Nb5Ru6Pd (010) surface (Immm), film thickness 10.1 Å; r²SCAN; computed Eg 0.00 eV
Ir2PtNiAl4 (110) surface (P4mm), film thickness 10.4 Å; HSE; work function Φ 5.02 eV
In2AlAs3 (C2221); GGA-PBEsol; minimum optical phonon frequency ω_min at the Γ point (imaginary modes negative) 48.65 cm⁻¹
CrPdAg2 (P4/mmm); PBEsol+DMFT; computed Eg 0.00 eV
ScGeO (P4/nmm), Se substituting for O, 1 in 8; r²SCAN; D(E) averaged from about 0.4 eV below to about 0.4 eV above EF 0.211 states/eV per atom
rutile-type molybdenum(IV) oxide (110) surface, film thickness 3.5 Å; HSE; work function Φ 5.99 eV; vs experiment: MoO2 (P21/c): work function 5.9 eV (photoemission spectroscopy)
Ba2Ca2PBiO (I4mm); HSE; computed maximum gap around the Fermi energy 0.909 eV; computed energy separation between the highest filled and lowest empty states 0.909 eV
Pd5Zn (P-62m), (10-10) surface, 4.1 Å film; r²SCAN; surface formation energy 1.78 J/m2
WAlO4 (C2/m), sodium at the aluminum position, 1/6 substitution; MS1 (remark: doubtful: it includes the strain energy of another functional's geometry); substitution energy 3.50 eV
MgPb4Se5 (C2/m); HSEsol; electron band mass 0.20 m_0
W4Ni9 (R-3m), neutral vacancy on the nickel sublattice (6-fold site), 52-atom supercell; r²SCAN; average outward breathing displacement of the defect's nearest neighbours -0.172 Å; maximum atomic displacement in the host lattice 0.198 Å
aluminium tetraoxycarbide (Cmc21); GGA-PBEsol; ΔHf -2.30 eV/atom; vs experiment: formation enthalpy -2303 kJ/mol (powder, 298.15 K, vapour pressure measurements)
Ga2Al5P5As2 (Cm), neutral arsenic-on-aluminum antisite defect (site 2 of 5), 28-atom supercell, referenced to the pure elements; r²SCAN; ΔEf 3.10 eV
MnIr2Al4 (R-3m), (0001) surface, 6.7 Å film; PBEsol+SOC; work function Φ 4.11 eV
CdHg3S2SeTe (Amm2); GGA-PBEsol; ΔHf -0.23 eV/atom
CuZn3Ga (Cmcm); GGA-PBEsol; D(E) averaged from about 0.2 eV below to about 0.2 eV above EF 0.197 states/eV per atom
Cu4MnSi2S7 (P1), neutral vacancy on the sulfur sublattice (site 2 of 4), 28-atom supercell; GGA-PBEsol; total magnetic moment per cell 10 μB; largest atomic spin magnetic moment 4.152 μB
Pb4SnTe5 (Immm), neutral Cu interstitial, 30-atom cell; WC; computed maximum gap around the Fermi energy 0.561 eV; computed energy separation between the highest filled and lowest empty states 0.000 eV; vs experiment: Pb0.8Sn0.2Te (alloy, Fm-3m): band gap 0.21 eV (300 K, p-type, near-surface region, from extrapolation of capacitance curve, electrolyte capacitance-voltage)
Co2ZnSi (P4/mmm); GGA-PBEsol (remark: without LO-TO splitting); highest-frequency Γ mode without LO–TO splitting 397 cm⁻¹
KLi2F3 (100) surface (I4/mmm), film thickness 9.4 Å; GGA-PBEsol; electron affinity χ 0.96 eV
Au12AgZn3 (P4/mmm), neutral Au interstitial, 32-atom cell; HSE (remark: doubtful); D(E) averaged from about 0.4 eV below to about 0.4 eV above EF 0.216 states/eV per atom
Cd4HgSeTe4 (Imm2), (100) surface, 9.1 Å film; rev-vdW-DF2; VBM depth below vacuum 5.44 eV
Mg4Au5Cu (P4/mmm), manganese at the magnesium position (14-fold site), Mn doping level: 25%; AM05; D(E) averaged from about 0.4 eV below to about 0.4 eV above EF 0.340 states/eV per atom; spin polarization around the Fermi energy -13.81 %; total magnetic moment per cell 4.143 μB; largest atomic spin magnetic moment 3.885 μB
La5FeAg2 (Pbam), (010) surface, 12.2 Å film; HSE; work function Φ 3.03 eV
Rb4I4Cl23F (Cm); GGA-PBEsol (remark: doubtful: the cell may not be fully relaxed); cell parameter a 22.39 Å; b-axis length 8.517 Å; cell parameter along the c axis 13.33 Å
Hf2ZrV2Se10 (C2/m), sheet, 2L; r2SCAN+D3(BJ); cleaving energy 0.40 J/m2
Nb3Pd (Pm-3n), neutral Pd vacancy, 32-atom cell, Nb-rich; GGA-PBEsol; ΔEf 3.12 eV
NaLiSeO4 (100) surface (I-4), film thickness 5.3 Å; GGA-PBEsol; computed Eg^dir 4.128 eV
Mn4C (Pm-3m); GGA-PBEsol (remark: doubtful); D(E) averaged from about 0.4 eV below to about 0.4 eV above EF 0.874 states/eV per atom; spin polarization around the Fermi energy 44.70 %
TaPd9Ga2 (P4/mmm), neutral Pd-on-Ta antisite, 48-atom cell, from the pure elements; r2SCAN+SOC (remark: doubtful: it includes the strain energy of another functional's geometry); ΔEf 2.35 eV
Pt5SbSi (P4/mmm); HSEsol; D(E) averaged from about 0.4 eV below to about 0.4 eV above EF 0.327 states/eV per atom
BeCdGe2As4 (I-4); LDA (remark: doubtful: the gap is so narrow that the bands may be inverted); electron band mass 0.02 m_0